Compound  Symmetry  System  Theory  Remark  Computed smallest direct gap [eV]  lab value
GaAl2B2N5  R3m  -  r2SCANh  -  4.832  -
GeSb2SeTe3  -  two-dimensional crystal  HSE06@PBE  -  1.016  -
Cd2MgS3  I-4m2  constrained to the Cd2MgSe3 lattice  GLLB-SC  -  2.909  -
Ga2O3  P-3m1  -  PBE  doubtful: it relaxed to a cell whose proportions differ from the given one's by over 8%  2.590  Ga2O3 (β, C2/m): smallest direct gap = 4.9 eV (ARPES)
MgCdZn2O4  P3m1  +2.25% uniaxial strain along [11-20]  GW (G0W0@PBEsol)  -  1.250  -
Al3PN2  Cmc2_1  -  HSE06@PBE  -  3.551  -
rutile SnO2  -  -  PBE0@PBE  -  3.701  band gap = 3.6 eV (300 K, optical)
InAl2Sb3  P3m1  -  PBE  -  0.678  -